LiY₂Si₂ [P4/mbm] by r2SCAN meta-GGA => density of states within about 0.2 eV of the Fermi level 0.572 states/eV per atom
pyrite-type zinc disulfide by DFT (PBE) => lattice constant a 5.997 Å, density 3.988 g/cm³, mean distance to the nearest neighbour 2.234 Å [observed: a = 5.954 Å]
Bi2Sb2STe5 [Pm] by PBE+D3(BJ) => energy of formation -0.19 eV per atom
V₂TaNbO₈ [Immm], ferromagnetic by r2SCAN meta-GGA (remark: doubtful: it includes the strain energy of another functional's geometry) => energy of formation -2.81 eV per atom
Al₂PAs [P3m1] by MACE-MPA-0+D3(BJ) (machine-learned potential) => volume 21.4 Å³ per atom
Sn2SSe [Pmn21] by rev-vdW-DF2 => density 5.579 g/cm³, mean distance to the nearest neighbour 2.716 Å, lattice constant a 4.108 Å, lattice constant b 11.46 Å, lattice constant c 4.406 Å, mean distance from the Sn site to its 3 nearest neighbours 2.746 Å
Sr₂ZrPbO₆ [Amm2], cell parameters taken from Sr₂ZrTiO₆ by PBE0 => computed band gap 3.63 eV
Mo₃ReS₈ [P6̄m2], external pressure of 1.5 GPa by vdW-DF => density of states within about 0.4 eV of the Fermi level 0.254 states/eV per atom
Ba2PtCdC6 [Fm-3m] by DFT (PBEsol) => energy of formation 2.03 eV per atom
platinum(II) sulfide [P4₂/mmc], [110], [001] shear strain component = +3.6% by r2SCAN meta-GGA => mean distance to the nearest neighbour 2.319 Å, shortest distance from Pt to its first shell of neighbours 2.319 Å, longest distance from Pt to its first shell of neighbours 2.326 Å
CdZnS₂ [R3m] by DFT (PBEsol) => lowest optical phonon at the zone centre (negative if imaginary) 53.10 cm⁻¹
TiCu [P6̄m2] by EAM (force field) (remark: doubtful: it relaxed to a cell whose proportions differ from the given one's by over 8%; without LO-TO splitting) => top optical phonon 282 cm⁻¹
Li2TaNbO6 [R-3], +4.5% shear strain between [11-20] and [1-100] by DFT (PBE) => mean distance to the nearest neighbour 1.987 Å, shortest distance from Li to its first shell of neighbours 1.993 Å, longest distance from Li to its first shell of neighbours 2.041 Å
vanadium disulfide [P3̄m1] by rev-vdW-DF2 => lowest optical phonon at the zone centre (negative if imaginary) 243.4 cm⁻¹
KScHf₂O₆ [Amm2] by PET-MAD-S 1.6 (machine-learned potential) => volume 13.8 Å³ per atom
Fe3SbO7 [R3m] by CHGNet 0.3.0 (machine-learned potential) => volume 13.4 Å³ per atom